Task: estimate the WC result for ordered CdS$_{0.2}$Te$_{0.8}$ [I-4, tetragonal] (remark: doubtful: it includes the strain energy of another functional's geometry).
Answer: E$_{form}$ -0.41 eV/atom

Q: What does SCAN give for Ti$_{2}$RuZn [P4/mmm, tetragonal] (uniaxial strain ∥ [001]: +1%)?
A: The electronic DOS in a window of about ±0.2 eV centered on the Fermi energy is 0.387 states/eV per atom and the ⟨v$_{F}$⟩ is 3.168 10⁵ m/s.

Task: estimate the MACE-MPA-0 (machine-learned potential) result for In$_{3}$GaP$_{2}$Sb$_{2}$ [Cm, monoclinic] (under 1 GPa pressure).
Answer: lowest zone-centre optic mode frequency (negative when imaginary) 40.57 cm^-1

Task: estimate the r2SCAN result for ordered CdSe$_{0.75}$Te$_{0.25}$ [Pmm2, orthorhombic].
Answer: length of lattice vector a 4.417 Å, cell parameter along the b axis 8.835 Å, c-axis length 6.219 Å, theoretical density 5.570 g/cm3 and nearest-neighbor distance averaged over all atoms 2.679 Å

Q: What does r2SCAN give for CuAuIn$_{2}$S$_{4}$ [I-4, tetragonal]?
A: The average volume per atom is 22.6 Å^3/atom.

Task: estimate the PBEsol result for TaNbMn [Imma, orthorhombic].
Answer: longitudinal sound speed in the polycrystalline material 5.073 km/s, transverse elastic wave velocity in the polycrystal 2.369 km/s and θ$_{D}$ from elastic constants 318.4 K

Task: estimate the PBEsol result for NbTiMo$_{2}$ [F-43m, cubic].
Answer: room-temperature resistivity 11.2 micro-ohm cm

Task: estimate the PBEsol result for Mg2HgZn2Se5 [R3m].
Answer: hole effective mass m$_{h}$* harmonically averaged over directions 0.240 m_e, G$_{H}$ 18.01 GPa, Young's modulus (Voigt–Reuss–Hill average) 48.60 GPa, c$_{11}$ 81.91 GPa and c$_{12}$ 39.15 GPa

Q: What does MACE-MPA-0+D3(BJ) (machine-learned potential) give for HfZr$_{3}$S$_{3}$Se$_{5}$ [P3m1, trigonal]?
A: The bulk modulus B$_{0}$ is 38 GPa.

Q: What does PET-OMAD-S (machine-learned potential) give for ordered Hf$_{0.75}$Zr$_{0.25}$H$_{2}$ [I4/mmm, tetragonal]?
A: The bulk modulus B$_{0}$ is 154 GPa.

Experiment gives unstrained WSi2 (CrSi2 type (C40), P6222) a density of 10.12 g/cm³ (X-ray density). Experiment gives unstrained WSi2 (CrSi2 type, hexagonal, P6222) a = 4.614, c = 6.414 Å (300 K).
Q: What does r2SCAN give for hexagonal WSi$_{2}$ [P6$_{2}$22, hexagonal] (under biaxial strain of -1% in the (10-10) plane)?
A: The c-axis length is 6.543 Å, the theoretical density is 10.11 g/cm3, the nearest-neighbor distance averaged over all atoms is 2.540 Å, the min. W–1NN distance is 2.553 Å, the distance from W to its farthest first-shell neighbor is 2.686 Å and the (10-10) out-of-plane strain is 0.531 %.

Q: What does r2SCAN give for MgHgZn$_{2}$S$_{4}$ [I-42m, tetragonal]?
A: The hole effective mass m$_{h}$* harmonically averaged over directions is 0.463 m_e.

Task: estimate the MVS result for RhF$_{3}$ [R-3c, rhombohedral].
Answer: theoretical E$_{gap}$ 1.41 eV

Task: estimate the PBEsol result for PdNi$_{2}$Al [P4/mmm, tetragonal] (-1.5% strain along [001], no Poisson relaxation).
Answer: electronic DOS in a window of about ±0.2 eV centered on the Fermi energy 0.882 states/eV per atom, ⟨v$_{F}$⟩ 2.646 10⁵ m/s, spin polarization near E$_{F}$ -35.47 %, maximum site-projected spin moment 0.293 μ_B, strain energy 2.370 meV per atom and uniaxial stress (tension positive) -4.137 GPa

Task: estimate the HSE06 result for ordered Hg$_{0.5}$Zn$_{0.5}$S [Pna2$_{1}$, orthorhombic].
Answer: distance from Zn to its farthest first-shell neighbor 2.359 Å

Q: What does LDA give for Mg$_{3}$N$_{2}$ [P6$_{3}$/mmc, hexagonal] (under biaxial strain of -2.25% in the (0001) plane)?
A: The lowest zone-centre optic mode frequency (negative when imaginary) is 137.4 cm^-1.

Task: estimate the PBEsol result for K$_{2}$H$_{6}$GeO$_{6}$ [R-3, rhombohedral].
Answer: lowest zone-centre optic mode frequency (negative when imaginary) 96.23 cm^-1, mean clamped-ion dielectric constant 2.809, n$_{avg}$ (long-wavelength limit, mean over directions) 1.676 and linear birefringence (e-ray index minus o-ray index) 0.026

Q: What does LDA give for K$_{2}$Li$_{2}$SeTe [P4mm, tetragonal] (+2.4% strain along [110], no Poisson relaxation)?
A: The theoretical smallest valence-to-conduction band gap at the same k-point is 2.386 eV.

Task: estimate the LDA+U result for NiHgF$_{6}$ [R-3, rhombohedral] (remark: without LO-TO splitting).
Answer: highest-frequency Γ mode without LO–TO splitting 658 cm^-1

Task: estimate the LDA result for ZrAlC$_{2}$ [P4/mmm, tetragonal].
Answer: θ$_{D}$ from elastic constants 688.8 K

As measured, unstrained LaTaO4 (monoclinic P21/c) has an electronic permittivity of 4.63 (ceramic, 300 K, infrared reflectivity fit).
Q: What does PBEsol give for orthorhombic LaTaO$_{4}$ (uniaxial strain ∥ [010]: -1%)?
A: The lowest zone-centre optic mode frequency (negative when imaginary) is 55.05 cm^-1, the mean clamped-ion dielectric constant is 5.168 and the n$_{avg}$ (long-wavelength limit, mean over directions) is 2.273.

Q: What does r2SCAN give for TaPd [P4/nmm, tetragonal] (uniaxial strain ∥ [100]: +0.8%) (remark: without LO-TO splitting)?
A: The highest-frequency Γ mode without LO–TO splitting is 196 cm^-1.

Q: What does PBEsol give for Ca$_{3}$SiO [Imma, orthorhombic] (under biaxial strain of -1% in the (001) plane) (remark: without LO-TO splitting)?
A: The highest-frequency Γ mode without LO–TO splitting is 404 cm^-1.

Q: What does PBEsol+DMFT give for TaNb2MoP4 [Pmm2]?
A: The maximum dynamically screened moment of a d shell in the paramagnetic state is 0.039 μ_B, the max. instantaneous d moment is 1.733 μ_B and the quasiparticle mass enhancement 1/Z is 1.075.

Q: What does N12 give for ordered Cd$_{0.75}$Zn$_{0.25}$Se [Cm, monoclinic]?
A: The E$_{form}$ is -0.55 eV/atom.

Q: What does r2SCAN give for Be$_{2}$SnSiP$_{4}$ [I-4, tetragonal]?
A: The lowest zone-centre optic mode frequency (negative when imaginary) is 139.6 cm^-1, the average κ$_{L}$ at 300 K is 43.34 W/mK, the lattice thermal conductivity perpendicular to the c axis at 300 K is 45.94 W/mK, the lattice thermal conductivity κ$_{L}$ along c at 300 K is 38.13 W/mK and the mean phonon thermal conductivity κ$_{ph}$ at 300 K, excluding phonon-isotope scattering is 47.91 W/mK.

Q: What does PBEsol give for Sr3Be3SbAs2H3 [R3]?
A: The longitudinal sound speed in the polycrystalline material is 5.137 km/s, the transverse elastic wave velocity in the polycrystal is 3.208 km/s and the θ$_{D}$ from elastic constants is 412.1 K.

Experimentally, unstrained In (I4/mmm) has a plasma energy of 10.9 eV (unrestricted Drude plus two-Lorentz fit).
Task: estimate the vdW-DF2 result for body-centered tetragonal In (uniaxial strain ∥ [110]: +1.6%).
Answer: electronic DOS in a window of about ±0.2 eV centered on the Fermi energy 0.665 states/eV per atom, ⟨v$_{F}$⟩ 10.57 10⁵ m/s, ħω_p (directional average) 7.926 eV and directionally averaged resistivity–mean free path product 9.150 10⁻¹⁶ Ω m²

Task: estimate the PBEsol result for YFeB2O6 [R-3] (remark: not the ground state).
Answer: bulk modulus B$_{0}$ 163 GPa

Task: estimate the PET-OMAD-S (machine-learned potential) result for RuSi [R-3m, rhombohedral].
Answer: bulk modulus B$_{0}$ 250 GPa

Task: estimate the PBEsol result for FeAuF$_{6}$ [R-3, rhombohedral] (under biaxial strain of +1.6% in the (10-10) plane, other dimensions fixed).
Answer: maximum site-projected spin moment 3.464 μ_B, strain energy 1.308 meV per atom and mean in-plane stress (negative in compression) 0.871 GPa

Q: What does r2SCAN0+SOC give for Pb3SnS4 [Amm2]?
A: The theoretical E$_{gap}$ is 1.88 eV.